Computed values

- ScTlTe3 [Cmc21]: r2SCAN+D3(BJ) density 6.292 g/cm³, mean distance to the nearest neighbour 2.867 Å, lattice constant a 4.316 Å, lattice constant b 21.69 Å, lattice constant c 7.130 Å, mean distance from the Tl site to its 4 nearest neighbours 2.877 Å
- cubic ZrOs<sub>2</sub>Sn [Fm-3m, no. 225]: PET-OMat-S (machine-learned potential) longitudinal speed of sound in a polycrystal 4.914 km/s, transverse speed of sound in a polycrystal 2.663 km/s, elastic Debye temperature 342.4 K
- C8H6N2S6 [P21/c]: r2SCAN+D3(BJ) (remark: doubtful: two programs disagree under rVV10) lattice constant a 4.028 Å [experiment: a = 4.046, b = 9.986, c = 14.858 Å (single crystal, 150 K, single-crystal X-ray diffraction, on the paper's own axes)]
- hexagonal Hf<sub>2</sub>OsAl<sub>3</sub> [P6<sub>3</sub>/mmc, no. 194]: optPBE-vdW volume 17.0 Å³ per atom
- monoclinic GaAl<sub>2</sub>BN<sub>4</sub> [P2/m, no. 10]: PET-OMat-S (machine-learned potential) (remark: without LO-TO splitting) highest zone-center phonon frequency 767 cm⁻¹
- ScAl2P6 [P6/mmm]: LDA formation energy -0.04 eV per atom
- orthorhombic KBa<sub>2</sub>BiO<sub>5</sub> [Immm, no. 71], under biaxial strain of -1.5% in the (010) plane, other dimensions fixed: LAK energy relative to the unstrained cell 6.306 meV/atom, mean in-plane stress, positive in tension -3.223 GPa
- Ca2MnO3 [Immm], +3.6% uniaxial strain along [010], other dimensions held: r²SCAN mean distance to the nearest neighbour 2.290 Å, shortest distance from O to its first shell of neighbours 2.260 Å, longest distance from O to its first shell of neighbours 2.446 Å
- Cd8Al [I4/mmm]: rev-vdW-DF2 density of states within about 0.2 eV of the Fermi level 0.326 states/eV per atom
- Hf3SSeTe4 [No. 156], +0.8% equibiaxial strain in (0001): r2SCAN+D3(BJ) strain normal to the (0001) plane -0.405 %
- tetragonal BiFeO<sub>3</sub> [P4mm, no. 99], uniaxially strained by -1.2% along [110]: r2SCAN+rVV10 lattice constant a 3.693 Å, lattice constant c 4.728 Å, density 8.056 g/cm³, mean distance to the nearest neighbour 1.982 Å, shortest distance from Fe to its first shell of neighbours 1.836 Å, longest distance from Fe to its first shell of neighbours 1.966 Å [experiment: unstrained BiFeO3 (R3c): density 8.31 g/cm³ (polycrystal, pycnometer)]
- MnAlBSnO6 [R3]: HSE06 calculated band gap 2.70 eV
- hexagonal Ti<sub>2</sub>RuC [P6<sub>3</sub>/mmc, no. 194]: PBEsol lowest optical phonon at the zone centre (negative if imaginary) 52.28 cm⁻¹
- rhombohedral InGa<sub>2</sub>Al<sub>4</sub>N<sub>7</sub> [R3m, no. 160]: r²SCAN formation energy -1.10 eV per atom
- tetragonal Sr<sub>2</sub>RhH<sub>5</sub> [I4mm, no. 107]: MACE-MPA-0 (machine-learned potential) bulk modulus 45 GPa
- orthorhombic RbAlS<sub>2</sub> [Ama2, no. 40]: LDA energy relative to the Immm structure 4.38 meV/atom